First-principles data

According to PBEsol, rhombohedral HfZnO3 (No. 161) has a min. optical phonon freq. at Γ (imag. as negative) of 78.63 cm^-1, a one-third of the trace of the high-frequency dielectric tensor of 4.831, a direction-averaged n(0) of 2.198 and a birefringence (ne − no) of -0.032.
At the PET-OMAD-S (machine-learned potential) level, orthorhombic Ag2S (silver sulfide) (No. 19) shows a volume of 17 Å³/atom. Measurements on Ag2S (P21/c) find a volume of 18.95 Å³/atom (diffraction).